DFT results

[r²SCAN] Pt6GaAl (P4/mmm), at 1.5 GPa: near-Fermi-level density of states (DOS, window half-width ≈ 0.2 eV) = 0.617 states/eV per atom
[PBE] LuCuSn (P6₃mc, No. 186), -0.8% (101̄0) biaxial strain: near-Fermi-level density of states (DOS, window half-width ≈ 0.2 eV) = 0.153 states/eV per atom
[LDA] Mg₂Cd (Fm3̄m, No. 225): near-Fermi-level density of states (DOS, window half-width ≈ 0.2 eV) = 0.464 states/eV per atom, average Fermi velocity = 9.898 10⁵ m/s
[PBE+D3(BJ)] Zn₂PF (P6̄m2, No. 187) (remark: doubtful): near-Fermi-level density of states (DOS, window half-width ≈ 0.2 eV) = 0.087 states/eV per atom
[PBEsol] ordered Ga₀.₈Al₀.₂As₀.₄Sb₀.₆ (R3m, No. 160) (remark: doubtful): near-Fermi-level density of states (DOS, window half-width ≈ 0.2 eV) = 0.030 states/eV per atom
[LDA] cobalt metal (Fm3̄m, No. 225), relaxed from Fmmm: near-Fermi-level density of states (DOS, window half-width ≈ 0.2 eV) = 1.165 states/eV per atom, average Fermi velocity = 3.669 10⁵ m/s, spin polarization around the Fermi energy = -66.08 %, maximum atom-resolved spin moment = 1.601 μ_B, energy relative to bcc = -117.4 meV/atom; vs experiment: Co (cubic close-packed (fcc), nanocrystalline, Fm-3m): ordered moment 1.8 μB (film, 21.6 nm, for Co, 300 K, SQUID magnetometry)
[PBEsol] HfMoN₂ (P3̄m1, No. 164), +2.25% [11̄00] uniaxial strain, lateral dimensions fixed: near-Fermi-level density of states (DOS, window half-width ≈ 0.2 eV) = 0.301 states/eV per atom
[r²SCAN] α-Sn (Fd-3m): near-Fermi-level density of states (DOS, window half-width ≈ 0.2 eV) = 0.041 states/eV per atom